DFT results

Crystal	Symmetry	Case	Method	Result	observed
TcMo2O8	C2/m	-	r²SCAN+rVV10	magnetic moment 0.00 μB per atom	-
Al3YSi	P3m1	-	DFT-PBE	magnetic moment 0.00 μB per atom	-
NiCu2K2O4	C2/m	-	DFT-r2SCAN	ρ 3.90 g/cm3; formation energy with respect to competing phases 23 meV per atom; cohesive energy 3.95 eV/atom	-
Fe3Cr2F15	C2/c	-	r²SCAN+U	ρ 3.77 g/cm3; formation energy with respect to competing phases 2 meV per atom	-
Rb2Te2	P-62m	-	r²SCAN+rVV10	ΔHf -1.00 eV/atom	-
Ru2YB2	I4/mmm	-	DFT-r2SCAN	average volume per atom 14.7 Å^3/atom	-
FeO	Immm	-	r²SCAN+U+rVV10	average volume per atom 10.1 Å^3/atom	FeO (R-3m): volume 10.05 Å³/atom (10 K, diffraction)
FeWB2	Pnma	spin-paired calculation	DFT-r2SCAN	ρ 11.97 g/cm3; cohesive energy 6.43 eV/atom; Fermi-level density of states 0.61 per eV per atom	-
CsAlTe2	I4/mcm	-	DFT-HSE06	computed smallest direct gap 2.97 eV	-
MoPdBa2O6	Fm-3m	-	r²SCAN+U	highest magnetic moment on any atom 1.23 μB; μ_0M_s 0.00 T; energy of the lowest non-ferromagnetic order relative to the ferromagnetic state -115 meV per magnetic atom	-
VCsCl3	P6_3/mmc	element: V	r²SCAN+U+V	mean U_LR (r2SCAN) 4.68 eV; r2SCAN linear-response inter-site V averaged over the ligands 0.14 eV	-
VCrCoO5	C2/c	-	DFT-HSE06	ΔHf -2.17 eV/atom	-
CsLi3Te2	P-3m1	-	G0W0 from r²SCAN (with r²SCAN's spin-orbit coupling added)	computed minimum direct band gap (G0W0+SOC) 3.80 eV; computed Eg,dir − Eg (G0W0+SOC) 0.00 eV	-
PtCs3I	Pm-3m	-	DFT-HSE06	computed smallest direct gap 0.87 eV	-
Mg3Tm2S5	R-3m	-	DFT-PBE	average volume per atom 18.8 Å^3/atom	-
Zn4MgBaP4	P-3m1	-	DFT-r2SCAN	ρ 4.64 g/cm3; formation energy with respect to competing phases 35 meV per atom; cohesive energy 2.95 eV/atom	-
In2Pt8B	P4/mmm	-	DFT-r2SCAN	ΔHf -0.34 eV/atom	-
CoNbH3	Cmcm	-	DFT-r2SCAN	E_AFM − EFM at the same geometry -27.6 meV per magnetic atom; change in E_AFM − EFM per 1% volume expansion -1.35 meV per magnetic atom; FM/AFM ratio of local magnetic moment magnitudes 0.81; excess volume ΔV/V of the FM configuration over the antiparallel configuration -0.31 %	-
MnPO4	C2/c	-	r²SCAN fit to orders	magnon band width W_mag (fit to spin configurations) 8 meV; θCW (fit to energies of magnetic configurations) 34 K; spin-wave stiffness D from energy mapping 17 meV Å²	MnPO4 (phase not stated): Curie-Weiss temperature -53 K
Be2LaH7	R-3	-	DFT-HSE06	computed electronic band gap 4.01 eV	-
Fe3GaO6	Pc	-	DFT-r2SCAN	average volume per atom 9.9 Å^3/atom	-
CrMnCsTe2	I-4m2	-	DFT-HSE06	computed smallest direct gap 1.60 eV	-
LaRb3Cl6	R-3c	-	DFT-HSE06	magnetic moment 0.00 μB per atom	-
RuFe2Sr3O9	P4/mmm	-	DFT-r2SCAN	average volume per atom 11.7 Å^3/atom	-